First-principles data

Compound & Space group & Case & Theory & Remark & Result & observed \\
\hline
tin platinum sulfide (SnPt$_{3}$S$_{8}$) & No. 12 & in the unit cell of SnPt$_{3}$Se$_{8}$ & HSE06 hybrid DFT & - & theoretical band gap 1.7 eV & - \\
Fe$_{5}$Co$_{6}$In intermetallic & No. 71 & biaxially strained by -0.8% in the (001) plane & r2SCAN meta-GGA & - & total magnetic moment per atom 2.1 Bohr magnetons per atom & - \\
lithium uranium oxide (Li$_{6}$UO$_{6}$) & No. 166 & +1% [1-100] uniaxial strain & DFT (PBEsol) & without LO-TO splitting & highest Γ-point phonon frequency 706 cm-1 & - \\
Fe$_{4}$Pd$_{4}$Pt$_{5}$ intermetallic & No. 87 & - & BEEF-vdW & - & DOS within ~0.4 eV of E$_{F}$ 0.843 states/eV per atom; DOS spin polarization near E$_{F}$ -41.88 %; largest local spin magnetic moment μ$_{spin}$ 3.084 μ_B & - \\
Sr$_{4}$As$_{2}$ClBr & No. 2 & ordered, space group P-1 & HSE06 hybrid DFT & - & average volume per atom 33 Å3/atom & - \\
iron molybdenum boride (FeMoB$_{2}$) & No. 38 & - & r2SCAN meta-GGA & - & DOS within ~0.2 eV of E$_{F}$ 0.394 states/eV per atom; ⟨v$_{F}$⟩ 4.115 10⁵ m/s; DOS spin polarization near E$_{F}$ -19.88 %; largest local spin magnetic moment μ$_{spin}$ 2.331 μ_B & - \\
Zr$_{10}$NbW intermetallic & No. 2 & - & HSE12s & - & DOS within ~0.4 eV of E$_{F}$ 1.141 states/eV per atom & - \\
MgGeO$_{3}$ & No. 155 & - & HSE06 hybrid DFT & - & theoretical band gap 5.0 eV & MgGeO3 (Pbca): optical gap = 5.68 eV (polycrystal, 295 K, diffuse reflectance) \\
Sr$_{3}$Mg$_{2}$Ag$_{2}$Bi$_{4}$ intermetallic & No. 164 & +2.4% biaxial (0001) strain at constant perpendicular cell length & SCAN0 & - & theoretical band gap 0.6 eV & - \\
Ca$_{2}$Li$_{5}$Al$_{2}$ intermetallic & No. 123 & - & DFT (PBEsol) & - & average volume per atom 23 Å3/atom & - \\
ZrSe$_{2}$O$_{6}$ & No. 164 & biaxially strained by -1.5% in the (0001) plane & HSE06+D3 & doubtful: it relaxed to a cell whose proportions differ from the given one's by over 8% & theoretical band gap 5.6 eV & - \\
ilmenite-type SnCaO$_{3}$ & - & biaxially strained by -3% in the (0001) plane & GLLB-SC & doubtful & hole eff. mass (directional harmonic avg.) 2.779 m_e & - \\
C$_{8}$H$_{10}$N$_{2}$O$_{6}$ & No. 1 & - & PBEsol+D3(BJ) & - & average electron effective mass 6.16 m_e & - \\
WSBr$_{2}$I$_{2}$ & No. 1 & - & DFT-LDA & - & hole eff. mass (directional harmonic avg.) 2.467 m_e & - \\
Ba2Zn2Pb & C2/c & - & r2SCAN meta-GGA & - & DOS within ~0.2 eV of E$_{F}$ 0.603 states/eV per atom; shear modulus (VRH average) 12.55 GPa; aggregate Young's modulus Y (VRH) 32.85 GPa; polycrystalline Poisson's ratio ν (Hill average) 0.308; longitudinal acoustic velocity (polycrystalline average) 2.659 km s⁻¹; polycrystalline shear wave velocity 1.400 km s⁻¹ & - \\
CrRu2Ir6 & C2/m & -0.8% biaxial strain in the (001) plane & HSE06 hybrid DFT & - & DOS within ~0.2 eV of E$_{F}$ 0.645 states/eV per atom & - \\
CH3GeNO & Pnma & at 6 GPa & DD-r²SCANH & - & theoretical lowest direct band-gap energy E$_{dir}$ 8.186 eV & - \\
Al$_{2}$InBAs$_{4}$ & No. 8 & - & r2SCAN meta-GGA & - & ρ$_{calc}$ 4.567 g/cc; mean nearest-neighbour (NN) spacing 2.305 Å; unit-cell parameter a 14.69 Å; cell parameter along the b axis 3.923 Å; c-axis lattice parameter 6.813 Å; lattice parameter β (conventional cell) 117.4 deg & - \\
Pt$_{7}$Pd$_{2}$ intermetallic & No. 189 & - & HSE06 hybrid DFT & - & formation energy per atom 0.1 eV/atom & - \\
VWZn intermetallic & No. 156 & biaxially strained by +2% in the (11-20) plane & r2SCAN meta-GGA & - & perpendicular strain ε$_{⊥}$ along the (11-20) normal -1.649 % & - \\
TiNb$_{2}$Pb intermetallic & No. 131 & - & HISS & - & average volume per atom 19 Å3/atom & - \\
cobalt nickel boride (CoNi$_{7}$B$_{4}$) & No. 38 & - & DFT (PBEsol) & - & unit-cell parameter a 6.952 Å; cell parameter along the b axis 4.199 Å; c-axis lattice parameter 6.962 Å; ρ$_{calc}$ 8.383 g/cc; mean nearest-neighbour (NN) spacing 2.083 Å & - \\
TiPdNiAl intermetallic & No. 187 & - & DFT (PBEsol) & - & average volume per atom 14 Å3/atom & - \\
potassium indium chloride (KInCl$_{3}$) & No. 148 & - & HSE06 hybrid DFT & - & theoretical band gap 3.1 eV & - \\
Be$_{4}$Hg$_{2}$SeTe$_{5}$ & No. 156 & - & HSE06 hybrid DFT & - & theoretical lowest direct band-gap energy E$_{dir}$ 0.775 eV & - \\
Na2Li2HfS2O2 & C2/m & - & MACE-MPA-0 (machine-learned potential) & - & formation energy per atom -1.9 eV/atom & - \\
silver hafnium fluoride (Ag$_{3}$HfF$_{7}$) & No. 160 & - & PET-MAD-S 1.6 (machine-learned potential) & - & elastic stiffness c44 16.11 GPa; polycrystalline Poisson's ratio ν (Hill average) 0.385; longitudinal acoustic velocity (polycrystalline average) 3.399 km s⁻¹; polycrystalline shear wave velocity 1.472 km s⁻¹; θ$_{D}$ from the mean sound velocity 205.6 K & - \\
TiGa$_{3}$ intermetallic & No. 221 & - & HSE03 & - & theoretical band gap 0.0 eV & TiGa3 (tetragonal, I4/mmm): band gap = 0 eV (a metal, no gap) \\
manganese nitride (Mn$_{8}$N) & No. 225 & - & PBEsol+SOC & doubtful & DOS within ~0.2 eV of E$_{F}$ 0.864 states/eV per atom; largest local spin magnetic moment μ$_{spin}$ 2.077 μ_B; maximum absolute m$_{orb}$ over all atomic sites 0.013 μ_B & - \\
CIN & No. 129 & in the unit cell of CBrN & rVV10 & - & theoretical band gap 3.4 eV & - \\
HgSrGeSe$_{4}$ & No. 40 & - & PET-OMAD-S+D3(BJ) (machine-learned potential) & - & average volume per atom 26 Å3/atom & volume = 27.61 Å³/atom (293 K, diffraction) \\
BiSrPO$_{6}$ & No. 149 & - & CAM-B3LYP & - & theoretical lowest direct band-gap energy E$_{dir}$ 6.055 eV & - \\